BIBO (BiB₃O₆)
functional: r2SCAN with spin–orbit coupling
r2SCAN E_g w/ SOC: 4.00 eV
observed: band gap 4.55 eV (single crystal)

In₃PO₄ [P6₃, #173]
functional: r2SCAN with spin–orbit coupling
r2SCAN E_g w/ SOC: 0.92 eV

Cu₆Br₅Cl [P3m1, #156]
functional: r2SCAN with spin–orbit coupling
r2SCAN E_g w/ SOC: 1.39 eV

CrO₃ [Amm2, #38]
functional: r2SCAN with spin–orbit coupling
r2SCAN E_g w/ SOC: 1.69 eV
observed: CrO3 (Ama2): optical gap 2.0 eV (crystalline)

NaAg₂InCl₆ [R3, #146]
functional: r2SCAN with spin–orbit coupling
r2SCAN E_g w/ SOC: 2.45 eV

LiTlZn₂O₄ [I4̄2m, #121]
functional: r2SCAN with spin–orbit coupling
r2SCAN E_g w/ SOC: 0.74 eV

LaAgSe2 [Cc]
functional: r2SCAN with spin–orbit coupling
r2SCAN E_g w/ SOC: 1.56 eV

C₄H₅N₃O₅ [P1̄, #2]
functional: r2SCAN with spin–orbit coupling
r2SCAN E_g w/ SOC: 2.78 eV

Ac₃O₄I [P4/mmm, #123]
functional: r2SCAN with spin–orbit coupling
r2SCAN E_g w/ SOC: 3.19 eV

Rb₂Pt(SeO₃)₂ [C2/m, #12]
functional: r2SCAN with spin–orbit coupling
r2SCAN E_g w/ SOC: 2.26 eV

Li₃BaP₂ [C2/m, #12]
functional: r2SCAN with spin–orbit coupling
r2SCAN E_g w/ SOC: 0.73 eV

HgPSeS₂ [P1̄, #2]
functional: r2SCAN with spin–orbit coupling
r2SCAN E_g w/ SOC: 1.79 eV

LiAg3TiSe4 [P-43m]
functional: r2SCAN with spin–orbit coupling
r2SCAN E_g w/ SOC: 1.43 eV

In2TiO5 [Cmcm]
functional: r2SCAN with spin–orbit coupling
r2SCAN E_g w/ SOC: 3.18 eV

RbNa₂Sn₂Br₇ [Imm2, #44]
functional: r2SCAN with spin–orbit coupling
r2SCAN E_g w/ SOC: 1.11 eV

SrAl₂S₄ [Cccm, #66]
functional: r2SCAN with spin–orbit coupling
r2SCAN E_g w/ SOC: 4.36 eV

K₂AgZnCl₅ [Cmc2₁, #36]
functional: r2SCAN with spin–orbit coupling
r2SCAN E_g w/ SOC: 2.95 eV

Sr4AsS2Cl [I4/mmm]
functional: r2SCAN with spin–orbit coupling
r2SCAN E_g w/ SOC: 1.39 eV

CsNb2PS10 [Pc]
functional: r2SCAN with spin–orbit coupling
r2SCAN E_g w/ SOC: 1.72 eV

Ag2AlBSe4 [I-4]
functional: r2SCAN with spin–orbit coupling
r2SCAN E_g w/ SOC: 1.78 eV

BiCuOS [C2221]
functional: r2SCAN with spin–orbit coupling
r2SCAN E_g w/ SOC: 0.88 eV
observed: BiCuOS (P4/nmm): band gap 1.07 eV (approximate)

CsSbO₃ [R3̄, #148]
functional: r2SCAN with spin–orbit coupling
r2SCAN E_g w/ SOC: 3.39 eV

C₁₂H₂₈N₁₂O₂ [P1̄, #2]
functional: r2SCAN with spin–orbit coupling
r2SCAN E_g w/ SOC: 2.32 eV

Cs₃TaSe₄ [Pnma, #62]
functional: r2SCAN with spin–orbit coupling
r2SCAN E_g w/ SOC: 2.74 eV